Calculated properties

Q: What does PBEsol give for Cs6CuZnCl10 [I-42m]?
A: The crystal density is 3.566 g/cm^3, the mean nearest-neighbour (NN) spacing is 2.776 Å, the lattice parameter a is 9.103 Å, the unit-cell edge length c is 14.40 Å and the average Cu-site bond length (4 nearest neighbors) is 2.232 Å.

Task: estimate the PBEsol result for rhombohedral ordered Mg0.5Zn0.5O [R-3m].
Answer: bulk modulus B 173 GPa

Q: What does PBE give for an isolated sheet of Hf1 Se2 (biaxially strained in plane by +1%)?
A: The E_vac − E_VBM is 6.48 eV.

Task: estimate the r²SCAN result for scheelite-type PbWO4 (at a pressure of 6 GPa).
Answer: V/N 14.1 Å³ per atom
In experiments on PbWO4 (I41/a) at ambient pressure, the volume is 14.87 Å³/atom (1 K, diffraction).

Q: What does rev-vdW-DF2 give for hexagonal Nb1 Se4 W1 [P-6m2]?
A: The density of states N(E) averaged over approximately EF ± 0.2 eV is 0.468 states/eV per atom.

Task: estimate the r²SCAN result for an isolated sheet of As1 B1.
Answer: electron affinity χ 4.11 eV

Q: What does RPBE give for willemite-II Si3N4 (under uniaxial strain of +2.4% in the [111] direction) (remark: doubtful)?
A: The electron effective mass m* is 0.78 m_0.
As measured, Si3N4 (amorphous) has an electron mass of 0.5 m_e (film, approximate value).

Q: What does r²SCAN give for Cu5NiSn2 [Pmm2] (+2.4% uniaxial strain along [001], other dimensions held)?
A: The mean nearest-neighbour (NN) spacing is 2.608 Å, the shortest bond length from Cu to its first coordination sphere is 2.565 Å and the longest Cu–neighbour distance in the first coordination sphere is 3.069 Å.

Q: What does PBE+D4 give for trigonal Al1 B1 N2 [P-3m1]?
A: The V/N is 12.0 Å³ per atom.

Q: What does PBE give for wurtzite GaAs?
A: The V/N is 24.0 Å³ per atom.
Experiment gives GaAs (F-43m) a volume of 22.59 Å³/atom (diffraction).

Task: estimate the PBEsol result for CaIn2 [P63/mmc] (-1.2% biaxial strain in the (0001) plane).
Answer: V/N 25.5 Å³ per atom

Q: What does TPSS give for CrSi2 [P6422] (remark: without LO-TO splitting)?
A: The highest optical phonon frequency at Γ is 488 1/cm.
In experiments on it, the highest zone-centre phonon is 456 cm⁻¹ (single crystal, 295 K, circularly polarised Raman).

Q: What does PBEsol give for an isolated sheet of In1 Sb1 Se1 Te2 (remark: doubtful)?
A: The electron affinity χ is 5.12 eV.

Task: estimate the r²SCAN result for body-centered cubic Mo.
Answer: density of states N(E) averaged over approximately EF ± 0.2 eV 0.562 states/eV per atom, Fermi velocity averaged over the Fermi surface 8.285 10⁵ m/s and E − E_fcc -478.6 meV/atom

Q: What does PBE+D3(BJ) give for trigonal Mo1 Re1 S2 Te2 [P3m1]?
A: The lattice parameter a is 3.282 Å, the unit-cell edge length c is 12.87 Å, the crystal density is 8.315 g/cm^3, the mean nearest-neighbour (NN) spacing is 2.505 Å, the shortest bond length from Re to its first coordination sphere is 2.362 Å and the longest Re–neighbour distance in the first coordination sphere is 2.362 Å.

Q: What does rigid-ion Morse (force field) give for hexagonal Ca2 O3 Zn1 [P-6m2] (remark: without LO-TO splitting)?
A: The highest optical phonon frequency at Γ is 697 1/cm.